First-principles data

Nb4O5 (I4/m) / r²SCAN / cell volume per atom 11.0 Å3/atom; vs lab value: Nb4O5 (P42/nmc): volume 11.83 Å³/atom (diffraction)
In6P4AsSb (P3m1) / PET-MAD-S 1.6 (machine-learned potential) / cell volume per atom 27.5 Å3/atom
C15 NbCo2, -1.2% uniaxial deformation along [111] / PBEsol / cell volume per atom 12.2 Å3/atom; vs lab value: unstrained NbCo2 (Fd-3m): volume 12.95 Å³/atom (diffraction)
MoZrCSi (R3m), at 3 GPa / r²SCAN / cell volume per atom 14.3 Å3/atom
CdTa2O6 (cadmium metatantalate) (C2/m) / MACE-MPA-0 (machine-learned potential) / cell volume per atom 13.9 Å3/atom
Zn5SeTe4 (I-4) / PBEsol+D3 / cell volume per atom 26.8 Å3/atom
Cu4Hg2SiGeS4Se4 (P1) / PET-MAD-S 1.6 (machine-learned potential) / cell volume per atom 21.2 Å3/atom
Mn3Pt7 (C2/m), -3% uniaxial deformation along [010] / PET-OMat-S (machine-learned potential) / cell volume per atom 15.0 Å3/atom
TaO2 (tantalum dioxide) (P21/c) / PET-OMat-S (machine-learned potential) / cell volume per atom 12.0 Å3/atom; vs lab value: TaO2 (I41/a): volume 11.31 Å³/atom (diffraction)
Ba4SiGe3 (Cm) / HSE06 / cell volume per atom 32.7 Å3/atom
Ti4Mo3 (C2/m), +3% biaxial strain parallel to (100) / SevenNet-l3i5 (machine-learned potential) / cell volume per atom 16.3 Å3/atom
Si5C2Ge3 (R3m) / MACE-MPA-0 (machine-learned potential) / cell volume per atom 16.7 Å3/atom
TaMoN (P4/nmm), +1% uniaxial deformation along [001] / r²SCAN / cell volume per atom 12.5 Å3/atom; vs lab value: unstrained TaMoN (P4/nmm): volume 12.34 Å³/atom (diffraction)
Y4CNS2 (P2/m) / PBEsol / cell volume per atom 17.7 Å3/atom
IrCo2PdGa4 (C2/m), R-3m order / SevenNet-0 (machine-learned potential) / cell volume per atom 13.5 Å3/atom
VPd4Si5 (P3m1) / HSE06 / cell volume per atom 15.8 Å3/atom
Hf3TiN2 (Amm2), +0.5% biaxial strain parallel to (001) / PET-OMAD-S (machine-learned potential) / cell volume per atom 14.4 Å3/atom
wurtzite CdTe (P63mc) / PET-OMat-S (machine-learned potential) / cell volume per atom 36.4 Å3/atom; vs lab value: CdTe (F-43m): volume 34.01 Å³/atom (diffraction)
InGa3N3Sb (Cm), -1.2% biaxial strain parallel to (001) / AM05 / cell volume per atom 18.8 Å3/atom
LaAgSeSO8 (P3m1), +2.4% biaxial strain parallel to (0001) / r²SCAN / cell volume per atom 16.1 Å3/atom
Pb3CdSSe3 (P4mm), -1% biaxial strain parallel to (001) / WC / cell volume per atom 26.3 Å3/atom
CrRu2Ir6 (C2/m), -0.8% biaxial strain parallel to (001) / PBEsol / cell volume per atom 13.5 Å3/atom
kyanite (Al2SiO5) (P-1), -1.5% uniaxial strain along [010] / PBEsol / cell volume per atom 9.2 Å3/atom; vs lab value: unstrained Al2SiO5 (P-1): volume 9.17 Å³/atom (diffraction)
MgZnSSe (P2/m), P = 9 GPa / PET-MAD-S 1.6 (machine-learned potential) / cell volume per atom 16.6 Å3/atom
Al2Se5 (C2/m), P = 1.5 GPa / r2SCAN+D3(BJ) / cell volume per atom 23.5 Å3/atom
Y3CoZn2 (P4/mmm) / r²SCAN / cell volume per atom 21.6 Å3/atom
Ni8AgAu3 (P-6m2) / EAM (force field) / cell volume per atom 13.4 Å3/atom
C4H10Te (P1) / r2SCAN+D3(BJ) / cell volume per atom 9.6 Å3/atom
Pd2As (Cmc21), -2.4% biaxial strain in the (001) plane / r²SCAN / cell volume per atom 15.4 Å3/atom; vs lab value: unstrained Pd2As (Cmc21): volume 14.98 Å³/atom (diffraction)
Sr8AuN4 (R-3m) / MACE-MPA-0 (machine-learned potential) / cell volume per atom 28.8 Å3/atom
TaSn3S8 (P-3m1), -1.5% biaxial strain parallel to (0001) / r2SCAN+D3(BJ) / cell volume per atom 21.6 Å3/atom
RbAu2As (Cmcm) / r²SCAN / cell volume per atom 31.0 Å3/atom